Sm2Mn3Sb4S12 in C2/m, on the r2SCAN structure / B3LYP (remark: 4f levels left out) / calculated smallest valence-to-conduction band separation at the same k-point: 2.42 eV; vs measured: optical gap = 1.5 eV
marcasite FeTe<sub>2</sub> in Pnnm / revPBE / magnetization M: 0.0 Bohr magnetons per atom
B4C in Cm / BEEF-vdW, with its ensemble's spread / heat of formation: -0.1 eV/atom; vs measured: B4C (R-3m): formation enthalpy = -71 kJ/mol (298 K)
PdZr in Cmcm / revPBE+D3 / length of lattice vector a: 3.131 angstrom / lattice parameter b: 10.310 angstrom / c-axis lattice parameter: 4.470 angstrom
monoclinic GeP in C2/m / LDA / heat of formation: 0.0 eV/atom; vs measured: formation enthalpy = -21 kJ/mol (298.15 K)
KO<sub>10</sub>V<sub>4</sub> in Cmcm / SCAN / cell volume per atom: 13 Å^3/atom; vs measured: volume = 13.26 Å³/atom (diffraction)
CsI<sub>3</sub>Sn in Pnma / rev-vdW-DF2 (remark: it relaxed far from the starting structure) / cell volume per atom: 46 Å^3/atom; vs measured: volume = 43.59 Å³/atom (300 K, diffraction)
MgCu2-type CePt<sub>2</sub> / BEEF-vdW / heat of formation: -1.0 eV/atom
B1 LaS / vdW-DF2 / isotropic modulus of rigidity: 35.4 GPa / E<sub>iso</sub>: 90.7 GPa / Poisson coefficient ν in the isotropic approximation: 0.283 / C<sub>11</sub>: 162 GPa / C<sub>12</sub>: 23.1 GPa / C<sub>13</sub>: 23.1 GPa
rutile-type CoF<sub>2</sub> / revPBE / length of lattice vector a: 4.809 angstrom / c-axis lattice parameter: 3.240 angstrom; vs measured: a = 4.695, c = 3.182 Å (diffraction)
Zr3Al in Pm-3m / LDA / spin moment per Zr atom: 0.00 μ_B
chalcopyrite CuGaTe<sub>2</sub> / r2SCAN+D3 / cell volume per atom: 27 Å^3/atom